1. AgCu₂I₄ (P-42m), (001) plane strained biaxially by +2.4%, remaining dimensions unchanged: DFT-PBEsol (remark: without LO-TO splitting) highest Γ-point phonon frequency 156 cm⁻¹
2. O₃W (Pm-3m), (111) plane strained biaxially by +3.6%, remaining dimensions unchanged: DFT-PBEsol (remark: without LO-TO splitting) highest Γ-point phonon frequency 508 cm⁻¹
3. CdGaSbTe (R3m), +1.5% equibiaxial strain in (0001): DFT-r2SCAN relative change in the (0001) interplanar spacing -0.828 %
4. BO₄Ta (F-43m): DFT (LDA) (remark: doubtful) reciprocal of the direction-averaged inverse hole effective mass 1.855 m0
5. K2NiF4-type Ca₂O₄Si (I4/mmm), [001]–[100] shear strain: +4.5%: WC (remark: without LO-TO splitting) highest Γ-point phonon frequency 756 cm⁻¹
6. Cd₄S₅Zn (I-4m2): DFT-r2SCAN E_f -0.85 eV/atom
7. BHfNNb (R3m), fixed HfNbCN cell: DFT-r2SCAN e-ph resistivity at room temperature (I ∥ ab) 23.14 micro-ohm cm, c-axis ρe-ph at room temperature 24.52 micro-ohm cm, λep 0.688, mean free path of electrons at room temperature 4.615 nm
8. Ca₂CdP₂ (P3m1): DFT-PBEsol (remark: doubtful) ε(0) 17.2
9. SeTeTi (P-3m1): rVV10 mean density of states in a window of roughly ±0.2 eV centred on EF 0.512 states/eV per atom
10. HfSi₂ (P6₂22), fixed VSi₂ cell: DFT-PBEsol mean density of states in a window of roughly ±0.2 eV centred on EF 0.340 states/eV per atom
11. AgNbNiTa (P4mm): DFT-PBEsol mean atomic volume 15.7 A^3/atom
12. Ga₃La₂Sr (P4/mmm): DFT-HSE06 mean density of states in a window of roughly ±0.2 eV centred on EF 0.417 states/eV per atom, GH 29.42 GPa, Hill-averaged Young's modulus 72.62 GPa, elastic stiffness constant C11 69.92 GPa, elastic stiffness constant C12 38.55 GPa, elastic stiffness constant C13 28.92 GPa
13. Pt₃Se₅Te (P3m1): DFT-r2SCAN mean density of states in a window of roughly ±0.2 eV centred on EF 0.259 states/eV per atom
14. CHf₂In MAX phase (P6₃/mmc): DFT-PBEsol e-ph resistivity at room temperature (I ∥ ab) 8.769 micro-ohm cm, c-axis ρe-ph at room temperature 41.87 micro-ohm cm, λep 0.157, mean free path of electrons at room temperature 17.08 nm [expt.: resistivity = 20 μΩ cm (polycrystal, 295 K), resistivity = 55 μΩ cm (211 MAX phase, 300 K)]
15. Pb₃S₄Zn (P4/mmm): DFT-HSE06 mean atomic volume 24.7 A^3/atom
16. rock-salt TiC (Fm-3m), +0.75% uniaxial strain along [001]: DFT-HSE06 mean density of states in a window of roughly ±0.2 eV centred on EF 0.096 states/eV per atom, strain energy Es 0.820 meV atom⁻¹, uniaxial normal stress (compression negative) 3.567 GPa
17. HfIrCoAl (F-43m): PBEsol+DMFT largest lasting magnetic moment of any d shell in the paramagnetic regime 0.715 μB, highest instantaneous on-site magnetic moment of the d electrons 1.517 μB, ratio of the quasiparticle effective mass to the band mass 2.327
18. In₂LaO₆Sc (R-3), uniaxial [11-20] strain of +1.6%, laterally clamped: DFT-PBEsol lowest Γ-point phonon frequency excluding acoustic modes (imaginary reported as negative) 102.1 cm⁻¹, average ε∞ 4.271, isotropically averaged refractive index n(λ → ∞) 2.067
19. AlO₄W (C2/m), [100]–[010] shear strain: +1.5%: SCAN0 calculated minimum direct band gap 3.387 eV
20. XA-type CoFe₂Si, -0.75% equibiaxial strain in (001): PBEsol+DMFT largest lasting magnetic moment of any d shell in the paramagnetic regime 2.407 μB, highest instantaneous on-site magnetic moment of the d electrons 2.651 μB
21. Ca₂CdSe₂Te₄Zn₃ (C2): PET-OMat-S (machine-learned potential) (remark: without LO-TO splitting) highest Γ-point phonon frequency 223 cm⁻¹
22. Mo₃W (Immm): DFT-PBEsol mean atomic volume 15.4 A^3/atom
23. Au₂LaSb₂Sr (P-3m1): PET-MAD-S 1.6 (machine-learned potential) bulk modulus B 55 GPa
24. MgO₃Si post-perovskite (Cmcm): rigid-ion Morse (force field) mean atomic volume 8.7 A^3/atom [expt.: MgO3Si (Pbca): volume = 10.41 Å³/atom (diffraction)]
25. B20 MnSi (P213): HISS calculated band gap 0.00 eV [expt.: band gap = 0 eV (a metal, no gap)]
26. BeMgS₄Zn₂ (P-42m): PBEsol+D3 electron effective mass 0.22 m0
27. InGa2AlSb4 (I-4), +3% uniaxial strain along [110]: DFT-r2SCAN lowest Γ-point phonon frequency excluding acoustic modes (imaginary reported as negative) 56.22 cm⁻¹
28. GaTi₃ (I4/mmm): CHGNet 0.3.0 (machine-learned potential) mean atomic volume 16.4 A^3/atom [expt.: GaTi3 (P63/mmc): volume = 16.54 Å³/atom (diffraction)]
29. Mo₅Nb (Cmmm): DFT-HSE06 mean density of states in a window of roughly ±0.2 eV centred on EF 0.410 states/eV per atom, GH 127.9 GPa, Hill-averaged Young's modulus 331.5 GPa, νH 0.296, aggregate compressional wave velocity VP 6.622 km/s, isotropic aggregate VS 3.566 km/s
30. CuP₂Pd (P-3m1): DFT-PBEsol mean atomic volume 14.5 A^3/atom
31. La4PtIn3 (Pmm2): DFT-r2SCAN mass density 7.348 g/cm3, avg. NN distance rNN 3.026 angstrom, unit-cell parameter a 4.653 angstrom, lattice constant b 4.670 angstrom, lattice constant c 11.39 angstrom, ⟨d⟩ from the Pt site to its 9 NNs 3.163 angstrom
32. Co₅MnNi₂ (I4/mmm): r2SCAN+rVV10 net magnetic moment μ 1.75 μ_B/atom